Calculated properties

Within r2SCAN, tetragonal SrCu<sub>2</sub>Ga<sub>2</sub> (space group I4/mmm, #139) is found to have a volume of 19 Å³ per atom. LiAlS2 (space group I-42d) was studied in HSE06, where its volume equals 20 Å³ per atom. Within PBEsol, orthorhombic Ra<sub>3</sub>SrBi<sub>2</sub> (space group Immm, #71) is found to have a volume of 45 Å³ per atom. In2Pb4Bi (space group R-3m) was studied in LDA, where its volume equals 28 Å³ per atom. Within r2SCAN+rVV10, rhombohedral KYCdTe<sub>3</sub> (space group R3m, #160) is found to have a volume of 35 Å³ per atom. hexagonal ScHfAl<sub>3</sub>C<sub>4</sub> (space group P6<sub>3</sub>mc, #186) was studied in r2SCAN, where its volume equals 12 Å³ per atom. orthorhombic Ca<sub>4</sub>AsCl<sub>5</sub> (space group Cmmm, #65) was studied in r2SCAN, where its volume equals 28 Å³ per atom. tetragonal Ni<sub>6</sub>SiSb (space group P4/mmm, #123) was studied in r2SCAN, where its volume equals 11 Å³ per atom. Measurements on K2O (Fm-3m) find a volume of 22.22 Å³/atom (diffraction). Within r2SCAN+rVV10, K2O (space group P-62m) is found to have a volume of 19 Å³ per atom. orthorhombic KHoTi<sub>2</sub>O<sub>6</sub> (space group Cmmm, #65) was studied in r2SCAN, where its volume equals 11 Å³ per atom. Within r2SCAN, tetragonal HfRh<sub>2</sub>Pt (space group P4/mmm, #123) is found to have a volume of 15 Å³ per atom. Within r2SCAN, cubic Sc<sub>2</sub>PdPt (space group Fm-3m, #225) is found to have a volume of 18 Å³ per atom.